First-principles data

Cs2AgVS4 (Fddd) was studied in r2SCAN+D4, where its mean atomic volume equals 30.9 Å^3/atom. In the lab, it shows a volume of 30.87 Å³/atom (diffraction). Within DFT (LDA), Heusler Ni2NbAl is found to have a mean atomic volume of 12.7 Å^3/atom. Within AM05, B2 HfRu (Pm-3m, #221) is found to have a mean atomic volume of 16.4 Å^3/atom. In experiments on it, the volume is 16.77 Å³/atom (diffraction). Within DFT (r2SCAN), CeB6 (Pm-3m, #221) is found to have a mean atomic volume of 10.0 Å^3/atom. When CeB6 (Pm-3m) is measured, the volume is 10.16 Å³/atom (338 K, diffraction). Within DFT-PBE, LiBO2 (P21/c, #14) is found to have a mean atomic volume of 9.9 Å^3/atom. Measurements on it find a volume of 9.26 Å³/atom (diffraction). Sm4GaSbS9 (Aea2, #41) was studied in DFT (r2SCAN), where its mean atomic volume equals 23.0 Å^3/atom. When Sm4GaSbS9 (Aea2) is measured, the volume is 22.52 Å³/atom (293 K, diffraction). Within B3LYP, A15 Mo3Al (Pm-3n) is found to have a mean atomic volume of 15.3 Å^3/atom. pyrite FeS2 (Pa-3) was studied in rVV10, where its mean atomic volume equals 13.7 Å^3/atom. In the lab, it shows a volume of 13.25 Å³/atom (diffraction). TlPbI3 (Cmcm, #63) was studied in B3LYP, where its mean atomic volume equals 46.8 Å^3/atom. Experiment gives it a volume of 40.81 Å³/atom (diffraction). orthorhombic GdScO3 was studied in vdW-DF2, where its mean atomic volume equals 13.3 Å^3/atom. In experiments on it, the volume is 12.47 Å³/atom (diffraction). Within PET-OMATPES (a learned potential that was trained on r2SCAN), at its own relaxed structure and not DFT's, C40 TaSi2 is found to have a mean atomic volume of 14.4 Å^3/atom. In experiments on it, the volume is 14.47 Å³/atom (diffraction). Within hybrid DFT (HSE06), K2AgIn3Se6 (C2/c, #15) is found to have a mean atomic volume of 31.1 Å^3/atom. Measurements on K2AgIn3Se6 (C2/c) find a volume of 29.69 Å³/atom (293 K, diffraction). chalcopyrite CdSiAs2 was studied in HSEsol, where its mean atomic volume equals 23.3 Å^3/atom. Ni3Sn4 (C2/m, #12) was studied in rVV10, where its mean atomic volume equals 18.8 Å^3/atom. As measured, Ni3Sn4 (C2/m) has a volume of 17.86 Å³/atom (diffraction). bytízite (Cu3SbSe3) was studied in B3LYP, where its mean atomic volume equals 23.1 Å^3/atom. Experiment gives Cu3SbSe3 (Pnma) a volume of 20.70 Å³/atom (diffraction). cubic BAs was studied in BLYP, where its mean atomic volume equals 14.4 Å^3/atom. Experiment gives it a volume of 13.63 Å³/atom (diffraction). Ni3Ti-type ZrPd3 was studied in PBE0, where its mean atomic volume equals 15.9 Å^3/atom. Experimentally, it has a volume of 15.74 Å³/atom (diffraction). Li3N (P6/mmm, #191) was studied in r2SCAN+D3, where its mean atomic volume equals 10.6 Å^3/atom. Measurements on it find a volume of 11.36 Å³/atom (diffraction). ZnSeO3 (Pbca, #61) was studied in r2SCAN+D3, where its mean atomic volume equals 13.2 Å^3/atom. When it is measured, the volume is 13.40 Å³/atom (diffraction). Within revPBE+D3, colquiriite LiCaAlF6 is found to have a mean atomic volume of 12.0 Å^3/atom. When it is measured, the volume is 11.57 Å³/atom (diffraction). CrB-type NbB (Cmcm) was studied in MS2, where its mean atomic volume equals 11.3 Å^3/atom. In the lab, NbB (Cmcm) shows a volume of 11.39 Å³/atom (diffraction). Within r2SCAN0, CrF3 (R-3c, #167) is found to have a mean atomic volume of 11.8 Å^3/atom. Mn3O4 (I41/amd, #141) was studied in r2SCAN+D3 (remark: D3 may have made this false), where its mean atomic volume equals 11.0 Å^3/atom. When it is measured, the volume is 11.16 Å³/atom (diffraction). Within PBE+D3, zircon-type LuVO4 (I41/amd, #141) is found to have a mean atomic volume of 12.9 Å^3/atom. In experiments on it, the volume is 12.80 Å³/atom (298 K, diffraction). Within MS2, Heusler Ni2MnSn (Fm-3m) is found to have a mean atomic volume of 13.3 Å^3/atom. Measurements on it find a volume of 13.85 Å³/atom (diffraction). Li3BO3 (P21/c, #14) was studied in r2SCAN0, where its mean atomic volume equals 8.4 Å^3/atom. Experimentally, it has a volume of 8.74 Å³/atom (diffraction). Within optB86b-vdW, β-SrCN2 (R-3m, #166) is found to have a mean atomic volume of 17.0 Å^3/atom. When it is measured, the volume is 17.12 Å³/atom (293 K, diffraction). Within RPBE, KAl3(SO4)2(OH)6 (R-3m, #166) is found to have a mean atomic volume of 10.7 Å^3/atom. Measurements on it find a volume of 9.42 Å³/atom (diffraction). Within PET-OMATPES (a learned potential that was trained on r2SCAN), at its own relaxed structure and not DFT's, KF (Fm-3m) is found to have a mean atomic volume of 18.8 Å^3/atom. When it is measured, the volume is 19.11 Å³/atom (diffraction). pyrite-type MnSe2 (Pa-3) was studied in DFT (r2SCAN), where its mean atomic volume equals 21.9 Å^3/atom. As measured, it has a volume of 22.02 Å³/atom (diffraction). orthorhombic LuFeO3 (Pnma, #62) was studied in r2SCAN+D3, where its mean atomic volume equals 10.8 Å^3/atom. In experiments on it, the volume is 10.94 Å³/atom (diffraction). Cs2AgF4 (Cmce, #64) was studied in rev-vdW-DF2, where its mean atomic volume equals 21.2 Å^3/atom. Experiment gives Cs2AgF4 (I4/mmm) a volume of 21.27 Å³/atom (diffraction).